Computed values

r2SCAN+rVV10 gives ClF2NO in Cm an E_f of -0.5 eV/atom.

r2SCAN+rVV10 predicts that CeSiO4 (cerium(IV) orthosilicate) in Cmcm has an average volume per atom of 12 Å^3/atom. In experiments on CeSiO4 (I41/amd), the volume is 12.49 Å³/atom (diffraction).

GGA-PBEsol gives MoRh2Tc in I-4m2 a net magnetization of 0.0 μB/atom.

r2SCAN+rVV10 gives Na2Nb3O9Rb in P3c1 an E_f of -2.7 eV/atom.

HSE06+D3 gives AgGaHg2Te4 in Pmn21 an E_f of -0.2 eV/atom.

GGA-PBEsol gives AuLuPt in I4mm a net magnetization of 0.0 μB/atom.

r2SCANh gives Li2CaHfS4 in C2 a net magnetization of 0.0 μB/atom.

r²SCAN predicts that AgGa3Li2 in I41/amd has an E_f of -0.2 eV/atom.

r²SCAN predicts that ZrSi2-type hafnium disilicide has an E_f of -0.6 eV/atom.

r²SCAN gives ClPS in Ama2 a r2SCAN electronic dielectric constant of 3.89.

r2SCAN+rVV10 predicts that KLi2NaO8S2 in P-3m1 has a net magnetization of 0.0 μB/atom.

r2SCAN+rVV10 gives PdSeO4 (palladium(II) selenate) in C2/c a calculated Kane parameter Ep for the transition across the lowest direct bandgap of 0.01 eV.

r2SCAN+rVV10 gives KPdH4 in P4/mmm a maximum directional plasma frequency ωp,max of 6.37 eV.

LDA predicts that BaIr2P2 in I4/mmm has an E_f of -0.9 eV/atom.

r²SCAN gives Heusler LiNi2Sn an E_f of -0.2 eV/atom.

r2SCAN+rVV10 predicts that LaPdSi3 in I4mm has a calculated density of 6.00 g/cm3, a signed distance to the hull of all other phases (positive above) of -3 meV per atom, a cohesive energy (E_coh) of 5.37 eV/atom and a N(EF) of 0.25 per eV per atom.

r²SCAN predicts that YNi2ScO6 in R3 has a spin-induced phonon frequency shift at the Gamma point of 27 cm-1 and a lowest Γ-point optical phonon frequency across both magnetic orders of 169 cm-1.

r²SCAN gives CeInNSe2 in P4/nmm a Wigner coherence term as a fraction of the total lattice thermal conductivity at room temperature (r2SCAN, Boltzmann transport) of 8 %, a ratio of largest to smallest principal lattice thermal conductivity at room temperature from the phonon Boltzmann equation at the r²SCAN level of 4.23, a minimum over directions of the lattice thermal conductivity κl at room temperature from r2SCAN Boltzmann transport of 0.70 W m⁻¹ K⁻¹, an average relative linewidth ⟨Γ/ω⟩ at room temperature from the r2SCAN phonon Boltzmann equation of 4.9 %, a largest principal value of the r2SCAN BTE lattice thermal conductivity tensor at room temperature of 2.98 W m⁻¹ K⁻¹ and a phonon mean free path at 50% cumulative lattice thermal conductivity at room temperature (BTE, r2SCAN) of 4.2 nm.

r²SCAN gives PbS4Sr3 in Pm-3m a hole effective mass in the heaviest direction of 0.21 m₀, a vertical energy spacing from the valence band edge to the next band below of 1.43 eV, a minimum energy separation to the next conduction band for states near the CBM of 0.00 eV and a minimum splitting between the top two valence bands near the VBM of 1.32 eV.

at 1064 nm, r2SCAN carried to HSE06's gap by Miller's rule gives KNaO3Te in R3 (wavelength: 1064) a maximum phase-matched d_eff at 1064 nm of 2.85 pm/V, a d_eff²/n³ for phase-matched SHG at 1064 nm of 1.794 pm²/V², a powder d_eff (λ = 1064 nm) of 2.67 pm/V and a largest second-harmonic d coefficient for all-parallel polarisations at a fundamental wavelength of 1064 nm of 3.78 pm/V.

optB86b-vdW gives Bi2Po2Te in R-3m a calculated density of 8.20 g/cm3.

PBEsol's bands and phonons, by Fröhlich's formula predicts that Mg2PbP2 in P-3m1 has a Fröhlich α (greater of the electron and hole values) of 0.7.

r²SCAN predicts that Br3La3Zn in Pm-3m has a net magnetization of 0.0 μB/atom.

HSE predicts that half-Heusler PtSnZr has a calculated energy gap of 0.1 eV.

GGA-PBE gives B2F2O3Sn in P31m an εs of 11.

r²SCAN gives AsMnRu in P4/nmm a largest local moment of 3.95 Bohr magnetons, a spontaneous magnetization of 0.00 T, an abs((N_↑ − N_↓)/(N_↑ + N_↓)) at EF of 0.0 % and a min(E_non-FM) − EFM of -47 meV per magnetic atom. In the lab, AsMnRu (Fe2P type, P-62m) shows a saturation moment per atom of 1.3 μB.

r²SCAN gives ThSe (thorium monoselenide) in P-6m2 a calculated density of 9.48 g/cm3, a signed distance to the hull of all other phases (positive above) of 75 meV per atom, a cohesive energy (E_coh) of 5.88 eV/atom and a N(EF) of 0.57 per eV per atom. In experiments on ThSe (NaCl type, Fm-3m), the density is 10.2 g/cm³ (X-ray density, X-ray diffraction).

r2SCAN+rVV10 gives PbSn in P4/mmm an E_f of 0.1 eV/atom.

r²SCAN predicts that Ge4Ir4Ra3 in I-43m has a calculated density of 11.40 g/cm3, a cohesive energy (E_coh) of 4.83 eV/atom and a N(EF) of 0.66 per eV per atom.

r2SCAN+rVV10 gives Bi2MoO6 in Aea2 a calculated density of 8.22 g/cm3, a signed distance to the hull of all other phases (positive above) of -31 meV per atom and a cohesive energy (E_coh) of 4.93 eV/atom. Experimentally, Bi2MoO6 (koechlinite, Pca21) has a density of 8.281 g/cm³ (X-ray density).

r²SCAN predicts that Ag5AlO2 in P-3m1 has a calculated density of 8.79 g/cm3, a signed distance to the hull of all other phases (positive above) of 17 meV per atom, a cohesive energy (E_coh) of 4.03 eV/atom and a N(EF) of 0.15 per eV per atom.

r2SCAN+rVV10 gives NaO3TeTl in P31 a net magnetization of 0.0 μB/atom.